First-principles data

PbBrCl (space group P21/m) was studied in LDA, where its theoretical VBM–CBM gap equals 2.80 eV.

Within HSE06, TaTiVSi6 (space group Fmm2) is found to have a theoretical VBM–CBM gap of 0.00 eV.

Within HSE06, PbSn2S2Se (space group Cmc21) is found to have a theoretical VBM–CBM gap of 1.16 eV.

Within HSE06+D3(BJ), AlInO2Cl2 (space group Pmm2) is found to have a theoretical VBM–CBM gap of 4.97 eV.

NaRb2TlCl6 (space group R-3) was studied in evGW@r2SCAN, where its theoretical VBM–CBM gap equals 5.34 eV.

In experiments on BeSe (F-43m), the band gap is 4.0 eV. Within DD-r2SCANH, wurtzite BeSe (space group P63mc) is found to have a theoretical VBM–CBM gap of 4.54 eV.

In the lab, unstrained InTe (tetragonal TlSe-type, I4/mcm) shows a band gap of 0.4 eV (77 K, scanning tunnelling spectroscopy). InTe-II ((111) plane strained biaxially by +2.4%) was studied in HSE06, where its theoretical VBM–CBM gap equals 0.00 eV.

Within HSE06, CdGaAsSe (space group R3m) (in the unit cell of CdGaAsS) is found to have a theoretical VBM–CBM gap of 1.33 eV.

Ba4AsSe2F (space group P2/m) was studied in HSE06, where its theoretical VBM–CBM gap equals 1.36 eV.

In experiments on unstrained MgTe (F-43m), the band gap is 3.6 eV. Within PBEsol, zincblende MgTe ((111) plane strained biaxially by -3%) is found to have a theoretical VBM–CBM gap of 2.30 eV.

Within HSE06, Y2AsTe (space group R3m) (in the unit cell of Sc2AsTe) is found to have a theoretical VBM–CBM gap of 0.00 eV.

Within r2SCAN+D3(BJ), SbS2 (space group C2/m) (+1% (001) biaxial strain, out-of-plane dimension fixed) is found to have a theoretical VBM–CBM gap of 1.01 eV.